Computed values

With vdW-DF-cx, we obtain for a (112̄0)-oriented AlCu surface (space group #187) (12.4 Å thick film) a work function Φ of 4.04 eV. Calculations on neutral silicon on the tantalum site (Si_Ta) (8-fold site) in hexagonal pentatantalum trisilicide (tantalum-rich, 32 atoms/cell) with DFT-PBE yield an E_form of 2.90 eV. With DFT (LDA), we obtain for Cs2NbSbO6 (space group Fm-3m) a largest normal-mode wavenumber at the simulation cell's Brillouin-zone center of 727.4 cm^-1. With HSE06@PBE, we obtain for the (100) surface of tetragonal SrHfO3 (space group I4/mcm) (5.7 Å film) a calculated direct gap Eg,dir of 5.244 eV. As measured, SrHfO3 (Pnma) has a band gap of 6.1 eV (film, spectroscopic ellipsometry). With DFT (LDA), we obtain for a sheet of MoSeTe (space group R3m) (4 layers) (remark: doubtful) a work function Φ of 5.64 eV. With DFT-r2SCAN, we obtain for a slab cut parallel to the (0001) plane of tantalum digermanide (thickness ≈ 9 Å) a work function Φ of 4.37 eV. With MS2, we obtain for a (1 1 0)-oriented 3C-carborundum surface (slab thickness 10.9 Å, H-passivated) a valence band maximum below the vacuum level of 5.32 eV. With DFT-r2SCAN, we obtain for TiSn₃S₄TeSe₃ (space group #8) a ρ of 4.857 g/cm³, a mean nearest-neighbour distance of 2.579 Å, a unit cell dimension a of 12.61 Å, a unit-cell parameter b of 7.879 Å, a c-axis lattice parameter of 7.348 Å and a β angle of the conventional unit cell of 122.9 °. Calculations on neutral potassium on the antimony site (K_Sb) in K₂SbNbO₆ (space group #25) (supercell of 40 atoms) with DFT-PBEsol (remark: doubtful: the moment doesn't fit the electron count, so bands are partly filled on this k-mesh) yield a total spin magnetic moment of the cell of 1.76 μB and a maximum local spin moment of 0.230 μB. Calculations on gold at the cadmium position (Au_Cd) in thiogallate-type cadmium aluminum sulfide (on 1 of 5 sublattice sites) with DFT-PBE yield a total spin magnetic moment of the cell of 1 μB and a maximum local spin moment of 0.267 μB. With DFT-r2SCAN, we obtain for SrAlGe (space group #187) a V/N of 25.5 Å³/atom. With DFT-r2SCAN, we obtain for a (1 0 0)-oriented CoNi₂Si₆ surface (space group #139) (3.8 Å thick film) a work function Φ of 4.54 eV. Calculations on K2Hg2BiSb (space group P-6m2) with revPBE (remark: doubtful) yield a calculated energy gap between occupied and unoccupied states of 0.000 eV. With DFT-PBEsol, we obtain for aluminum at the silicon position (Al_Si) in FeB-type zirconium monosilicide (25% Al doping, -1.6% biaxial strain in the (001) plane) a unit cell dimension a of 6.837 Å, a unit-cell parameter b of 3.715 Å, a c-axis lattice parameter of 5.417 Å, an average distance from the impurity site to the 9 nearest atoms of 2.719 Å and a change in cell volume per atom of 1.885 %. With DFT-PBE, we obtain for a (0 0 1)-oriented PdAu₂ surface (space group #139) (17.8 Å thick film) a DOS near EF (about ±0.2 eV) of 0.437 states/eV per atom. Calculations on Cs7RbPb2Cl12 (space group R32) with DFT-PBE yield a V/N of 39.6 Å³/atom. Calculations on a neutral silicon vacancy (V_Si) in α-cristobalite silicon dioxide (supercell of 24 atoms) with DFT-PBE yield a total spin magnetic moment of the cell of 4 μB and a maximum local spin moment of 0.560 μB. With PET-OMat-S (machine-learned potential), we obtain for Li₄CaMgSi₂ (space group #160) (remark: without LO-TO splitting) a highest optical phonon frequency at Γ of 409 cm^-1. Calculations on a (1 0 0)-oriented TaNbCN surface (space group #44) (4.5 Å thick film) with DFT-PBE yield a surface energy γ of 2.77 J/m2. Calculations on the (001) surface of Ta3GeSi5 (space group C2) (19.9 Å film) with DFT-r2SCAN (remark: doubtful: it includes the strain energy of another functional's geometry) yield a surface energy γ of 2.51 J/m2. With DFT-PBE, we obtain for a (112̄0)-oriented InGaMgO₄ surface (space group #160) (8.5 Å thick film) a mean nearest-neighbour distance of 1.976 Å, a vertical distance between the film's topmost and bottommost nuclei of 6.968 Å and a shortest nearest-neighbor distance of 1.870 Å. Calculations on Ni₃Fe (space group #139) with DFT-PBE yield a DOS near EF (about ±0.2 eV) of 1.017 states/eV per atom, an avg. Fermi velocity vF of 2.366 10⁵ m/s, a DOS spin polarization near EF of -68.50 % and a maximum local spin moment of 2.826 μB. Experiment gives Ni3Fe (Cu3Au type (L1_2), Pm-3m) an ordered moment of 2.97 μB (for Fe, 298 K, neutron diffraction and magnetization). Calculations on germanium at the gallium position (Ge_Ga) (next to 4 As) in ordered In₀.₅Ga₀.₅P₀.₅As₀.₅ (space group #156) (on 1 of 9 sublattice sites) with HSE03 (remark: doubtful) yield a total spin magnetic moment of the cell of 0.000 μB and a maximum local spin moment of 0.000 μB. Calculations on a free-standing 2D crystal of Bi₃Se₄ (space group #166) (1L) with PBE+D4 yield a DOS near EF (about ±0.2 eV) of 0.328 states/eV per atom. Calculations on NbSe2 (space group P63/mmc) with DFT (LDA) yield a V/N of 20.1 Å³/atom. When it is measured, the volume is 21.44 Å³/atom (diffraction). With DFT-PBE, we obtain for ordered AlSb₀.₂₅P₀.₂₅As₀.₅ (space group #6) a calculated largest Eg near the Fermi energy of 0.725 eV and a calculated energy gap between occupied and unoccupied states of 0.725 eV. With DFT-PBEsol, we obtain for tin at the aluminum position (Sn_Al) (site 1 of 4) in Ta₃Al₅ (space group #47) (x_Sn = 20%) a DOS near EF (about ±0.4 eV) of 0.583 states/eV per atom. With DFT-PBEsol, we obtain for nitrogen at the oxygen position (N_O) (site 1 of 3) in tantalum(V) oxide (space group #65) (x_N = 10%) a total spin magnetic moment of the cell of 1 μB and a maximum local spin moment of 0.510 μB. Calculations on the (110) surface of B2 NiAl (space group Pm-3m) (12.2 Å film) with DFT-PBEsol yield a DOS near EF (about ±0.2 eV) of 0.444 states/eV per atom. Calculations on TiW₄ (space group #166) with revPBE yield a DOS near EF (about ±0.2 eV) of 0.459 states/eV per atom. Calculations on a (112̄0)-oriented trilithium arsenide surface (space group #191) (4.5 Å thick film) with PBE+D3(BJ) yield a calculated energy gap of 1.24 eV. Calculations on a (0 0 1)-oriented Ta₂TiGe₂Si₄ surface (space group #21) (20.1 Å thick film) with DFT-PBE yield a work function Φ of 4.18 eV.